DFT results

With DFT-HSE06, we obtain for ScZn2SbO6 [R3] a theoretical largest energy gap near the Fermi level of 4.520 eV and a theoretical gap between the highest occupied and lowest unoccupied levels of 4.520 eV. Calculations on Pb3Zn2S5 [Cm] with sX-LDA yield a theoretical largest energy gap near the Fermi level of 1.158 eV and a theoretical gap between the highest occupied and lowest unoccupied levels of 1.158 eV. With RS-DDH, we obtain for Ba2ScSbO6 [Fm-3m] a theoretical largest energy gap near the Fermi level of 6.004 eV and a theoretical gap between the highest occupied and lowest unoccupied levels of 6.004 eV. As measured, Ba2ScSbO6 (Fm-3m) has a band gap of 4.2 eV (powder, diffuse reflectance). With HSE06+D3(BJ), we obtain for SiS2 [P21/c] a theoretical largest energy gap near the Fermi level of 4.081 eV and a theoretical gap between the highest occupied and lowest unoccupied levels of 4.081 eV. With DFT-HSE06, we obtain for a Se(Sb) center in B5P2AsSb2 [C2] (1 in 8) a theoretical largest energy gap near the Fermi level of 1.595 eV and a theoretical gap between the highest occupied and lowest unoccupied levels of 0.000 eV. With DFT-HSE06, we obtain for an Al(Cd) center in a sheet of CdI2 (1 in 12) a theoretical largest energy gap near the Fermi level of 2.638 eV and a theoretical gap between the highest occupied and lowest unoccupied levels of 0.000 eV. Calculations on a Ga(Sn) center in HfSnSe4 [P-3m1] (1 in 6) with SCAN (remark: doubtful: the moment doesn't fit the electron count, so bands are partly filled on this k-mesh) yield a theoretical largest energy gap near the Fermi level of 0.569 eV and a theoretical gap between the highest occupied and lowest unoccupied levels of 0.000 eV. Calculations on CsRbMg2Bi2 [P4mm] with DFT-r2SCAN yield a theoretical largest energy gap near the Fermi level of 0.864 eV and a theoretical gap between the highest occupied and lowest unoccupied levels of 0.864 eV.